crystal & symmetry & method & HSE06 band gap [eV] & measured \\
\hline
K$_{3}$CrS$_{4}$ & Fmm2, No. 42 & HSE06 & 0.79 & - \\
Cr$_{3}$TiO$_{4}$ & Cmmm, No. 65 & HSE06 & 1.10 & - \\
CoMnO$_{3}$ & C2/m, No. 12 & HSE06 & 0.68 & - \\
monoclinic yttrium nickelate perovskite & - & HSE06 & 1.09 & - \\
NiHf$_{2}$Te$_{4}$ & Cm, No. 8 & HSE06 & 0.07 & - \\
Cs$_{4}$Ni$_{2}$Ti$_{2}$O$_{9}$ & C2, No. 5 & HSE06 & 1.93 & - \\
Fe7O12 & R-3 & HSE06 & 0.00 & - \\
MgCr2O4 & Fd-3m & HSE06 & 4.74 & MgCr2O4 (Fd-3m): band gap 3.1 eV (nanostructure) \\
Cs$_{2}$RbIrO$_{6}$ & Fm$\bar{3}$m, No. 225 & HSE06 & 1.56 & - \\
SrCrAs & P4/nmm, No. 129 & HSE06 & 0.20 & - \\
α-iron(III) fluoride & - & HSE06 & 5.45 & - \\
Li2FeBr4 & Cmmm & HSE06 & 3.15 & - \\